rhombohedral LaPd2Al [R-3m]
functional: GGA-PBEsol
remark: without LO-TO splitting
highest zone-center phonon: 295 cm⁻¹

Ca4PSbO [I4mm]
functional: DD-r²SCANH
calculated band gap: 2.13 eV

AgCu5 [P-62m], on the lattice of AgZn5
functional: r²SCAN+SOC
density of states within about 0.2 eV of the Fermi level: 0.316 states/eV per atom

orthorhombic TiV2C2 [Immm]
functional: r²SCAN+D3(BJ)
volume: 10.9 Å³ per atom

orthorhombic ordered Mo0.25W0.75 [Immm], (010)-plane biaxial strain: +1%
functional: EAM (force field)
energy relative to the unstrained cell: 5.097 meV/atom
mean in-plane stress, positive in tension: 5.035 GPa

TaV2MoO6 [R3], at 5 GPa
functional: r²SCAN
remark: doubtful
change in volume: -2.512 %

scheelite-type ScVO4 [I41/a], -1.5% biaxial strain in the (001) plane
functional: GGA-PBEsol
remark: without LO-TO splitting
highest zone-center phonon: 839 cm⁻¹
experimental value: unstrained ScVO4 (I41/a): highest zone-centre phonon 826.1 cm⁻¹ (powder, Raman)

rhombohedral Na2LaTlI6 [R3]
functional: r²SCAN
volume: 43.4 Å³ per atom

triclinic magnesium pyrovanadate [P-1]
functional: GGA-PBEsol
remark: without LO-TO splitting
highest zone-center phonon: 1022 cm⁻¹

orthorhombic V2CuS4 [Imm2], 5 GPa
functional: GGA-PBEsol
density of states within about 0.2 eV of the Fermi level: 0.607 states/eV per atom

monoclinic ordered AlSb0.25As0.75 [P21]
functional: PET-OMAD-S+D3(BJ) (machine-learned potential)
volume: 21.4 Å³ per atom

Cu2CdPbO2Te2 [Fmm2], at 2 GPa
functional: HSE06
volume: 20.5 Å³ per atom

orthorhombic ordered BaS0.75Te0.25 [Pmmm]
functional: r²SCAN
volume: 35.9 Å³ per atom

orthorhombic FeMn3B2 [Fmm2]
functional: r²SCAN
volume: 8.5 Å³ per atom

monoclinic Sr4O3F2 [C2/m]
functional: PET-OMAD-S (machine-learned potential)
lowest optical phonon at the zone centre (negative if imaginary): 79.90 cm⁻¹
mean lattice thermal conductivity at 300 K: 3.628 W/(m K)
mean lattice thermal conductivity at 300 K with a single isotope of each element: 3.633 W/(m K)

orthorhombic ordered Al0.8Ga0.2N [Immm], -3.6% biaxial strain in (001), no Poisson relaxation
functional: r²SCAN
calculated band gap: 4.15 eV